Calculated properties

Calculations on NbMoN2 (niobium molybdenum nitride) in Imm2 with GGA-PBEsol yield a heat of formation of -0.94 eV/atom. With GGA-PBE, we obtain for willemite-II silicon nitride in I-43d (remark: doubtful: it includes the strain energy of another functional's geometry) a ΔE relative to P63/m of 99.22 meV atom⁻¹. Calculations on zincblende aluminum phosphide (+2% biaxial strain in the (001) plane) with B3LYP yield a theoretical E_gap of 2.83 eV. When unstrained AlP (zincblende, F-43m) is measured, the band gap is 2.52 eV (300 K, indirect). Calculations on the Ca-La compound CaLa in P4/mmm with r2SCAN+D4 yield a DOS near EF (about ±0.4 eV) of 1.647 states/eV per atom. Calculations on delta-Al3Ni2 (at 6 GPa) with EAM (force field) yield a volume per atom of 12.9 Å³ per atom. With GGA-PBE, we obtain for rocksalt scandium nitride in Fm-3m a DOS near EF (about ±0.4 eV) of 0.036 states/eV per atom. With GW (G₀W₀@PBEsol), we obtain for gallium nitride (GaN) a theoretical E_gap of 3.15 eV. Measurements on it find a band gap of 3.4 eV (wurtzite, at Γ). With GGA-PBEsol, we obtain for ordered Si0.5Ge0.5O2 in I4_1md a bulk modulus B of 259 GPa. Calculations on zinc selenide (ZnSe) (-0.8% uniaxial strain along [001]) with GGA-PBE yield a volume per atom of 24.2 Å³ per atom. Experiment gives unstrained ZnSe (F-43m) a volume of 22.55 Å³/atom (diffraction). With MACE-MPA-0 (machine-learned potential), we obtain for the Ti-Ru-Al compound TiRu3Al2 in P-3m1 a softest optical mode frequency at q = 0 (negative if unstable) of 159.6 cm-1. Calculations on C1 Mo2 N2 Ta1 in P3m1 with GGA-PBEsol yield a crystallographic density Dx of 11.13 g/cm³, a mean distance to the closest neighbouring atom of 2.171 Å, a length of lattice vector a of 2.897 Å, a cell parameter along the c axis of 8.477 Å and a Mo-site bond length averaged over the 6 nearest neighbours of 2.168 Å. Calculations on BeZnS2 (beryllium zinc sulfide) in P-4m2 (-3.6% uniaxial strain along [001]) with MACE-MPA-0 (machine-learned potential) yield a volume per atom of 17.0 Å³ per atom. With r²SCAN, we obtain for sodium azide (NaN3) in R-3m (at 3 GPa) a theoretical minimum direct band gap of 4.755 eV. With PBE+D3(BJ), we obtain for NaCl-type lanthanum antimonide a volume per atom of 33.7 Å³ per atom. Experiment gives LaSb (Fm-3m) a volume of 34.35 Å³/atom (diffraction). With GGA-PBE, we obtain for InBPSb in R3m (+1.5% biaxial strain in the (0001) plane) a harmonic average of the effective mass of holes over crystal directions of 0.149 mₑ. With GGA-PBEsol, we obtain for C1 N2 Ta1 W2 in P-6m2 (on the lattice of TaNb2CN2) an intrinsic resistivity at 300 K of 20.8 μΩ-cm.